Simulation summary

At the r²SCAN level, SrNi2P2 (space group I4/mmm) shows a modulus of rigidity of 43 GPa and a Young's modulus (Y) of 110 GPa.
At the Boltzmann equation in PET-OMat, on a structure that the potential relaxed and DFT didn't level, FeTaO$_{4}$ (space group No. 109) (temperature: 300) shows a direction-averaged lattice thermal conductivity at 300 K from the phonon BTE with a machine-learning interatomic potential of 7.29 W/m-K, a lattice thermal conductivity along the most conductive direction at 300 K from the Boltzmann transport equation with a machine-learned potential of 9.02 W/m-K, a LTC in the most thermally resistive direction at 300 K from the phonon Boltzmann equation with MLIP force constants of 6.43 W/m-K, a ratio of largest to smallest principal lattice thermal conductivity at 300 K from the phonon Boltzmann equation with a machine-learnt potential of 1.40, a directionally averaged lattice thermal conductivity κ$_{L}$ of the isotopically pure crystal at 300 K from the phonon BTE with an ML potential of 7.30 W/m-K and a phonon ⟨Γ/ω⟩ at 300 K (MLIP, BTE) of 2.58 %.
At the r²SCAN level, the (100) face of Tl$_{2}$LuSc$_{5}$Te$_{10}$ (space group No. 12) shows a γ$_{surf}$ of 0.26 J m⁻².
At the r2SCAN+rVV10 level, HfTi$_{2}$B$_{6}$ (space group No. 12) shows a magnetic moment of 0.00 μ_B/atom.
At the r²SCAN level, RhBi$_{3}$ (space group No. 62) shows a r2SCAN resistivity of a square wire of width 8 nm at 300 K of 67.1 μΩ-cm.
At the r2SCAN+rVV10 level, the (100) face of LiSbO$_{2}$ (space group No. 60) shows a VBM depth below vacuum of 5.71 eV.
According to r²SCAN, B$_{4}$As$_{3}$P (space group No. 121) has a magnetic moment of 0.00 μ_B/atom.
According to r²SCAN, MgZnSb2 (space group Pca21) has a bulk modulus B of 44 GPa.
At the r²SCAN level, In2AsSe (space group P4/mmm) shows an enthalpy of formation of -0.41 eV per atom.
At the r2SCAN+rVV10 level, the (011) face of TiWO$_{4}$ (space group No. 14) shows a γ$_{surf}$ of 1.38 J m⁻².
At the r²SCAN level, ScSe$_{2}$ (space group No. 12) shows a crystallographic density D$_{x}$ of 4.85 g/cm³, a ΔE vs. competing phases of 98 meV/atom and an E$_{coh}$ of 4.57 eV per atom.
According to r²SCAN, the (101) surface of Ag2Ge2Sb2Se5S (space group Pc) has a γ$_{surf}$ of 0.27 J m⁻².
At the r²SCAN level, the (010) face of MgAl$_{2}$Ta$_{2}$O$_{9}$ (space group No. 9) shows a γ$_{surf}$ of 1.70 J m⁻².
At the r2SCAN+rVV10 level, Li$_{4}$In$_{11}$Sb (space group No. 139) shows a modulus of rigidity of 12 GPa and a Young's modulus (Y) of 34 GPa.
According to r²SCAN, MgTe (space group No. 166) has a crystallographic density D$_{x}$ of 4.79 g/cm³, a ΔE vs. competing phases of 61 meV/atom and an E$_{coh}$ of 2.99 eV per atom. Experiment gives MgTe (phase not stated) a cohesive energy of 571 kJ/mol, or 2.96 eV per atom (heats of formation). Experiment gives MgTe (wurtzite, P63mc) a density of 3.85 g/cm³.
At the r²SCAN level, Mn4AsTe3 (space group P-43m) shows a calculated band gap E$_{g}$ of 0.00 eV.
At the r²SCAN level, the (103) face of Li$_{2}$Ti$_{3}$Pd$_{2}$AuIn$_{3}$ (space group No. 119) shows a γ$_{surf}$ of 1.45 J m⁻².
According to r2SCAN+U, Na2CrF4 (space group P21/c) has a cell volume per atom of 12.6 Å³/atom. In the lab, it shows a volume of 12.92 Å³/atom (diffraction).
According to r2SCAN+rVV10, the (110) face of SiPF$_{7}$ (space group No. 31) has a γ$_{surf}$ of 0.11 J m⁻².
According to r²SCAN, Sn$_{2}$AsTe (space group No. 166) has a calculated band gap E$_{g}$ of 0.00 eV.
According to r²SCAN, NiPtO$_{3}$ (space group No. 14) has a crystallographic density D$_{x}$ of 9.96 g/cm³, a ΔE vs. competing phases of 40 meV/atom and an E$_{coh}$ of 4.59 eV per atom.
According to r2SCAN+U, Zn$_{2}$CrTa$_{2}$O$_{8}$ (space group No. 2) has a magnetic moment of 0.00 μ_B/atom.
At the HSE06 level, AgCdGaTe$_{3}$ (space group No. 8) (temperature: 300) shows a HSE06 BTE lattice thermal conductivity κ$_{L}$ in the best-conducting direction at 300 K of 2.40 W/m-K, a directionally averaged lattice thermal conductivity κ$_{L}$ of the isotopically pure crystal at 300 K from the HSE06 phonon BTE of 2.26 W/m-K, a four-phonon scattering fraction for heat-carrying phonons at 300 K (BTE, HSE06) of 22.2 %, a Λ at κ$_{cum}$/κ$_{L}$ = 0.5 (HSE06 phonon BTE, 300 K) of 89.6 nm, a BTE-calculated a-axis lattice thermal conductivity κ$_{L}$ at T = 300 K at the HSE06 level of 2.22 W/m-K and a phononic thermal conductivity κ$_{ph}$ parallel to the crystallographic b axis at 300 K from the BTE at the HSE06 level of 2.40 W/m-K.
At the r²SCAN level, ScZr$_{2}$N$_{3}$ (space group No. 129) shows an enthalpy of formation of -2.04 eV per atom.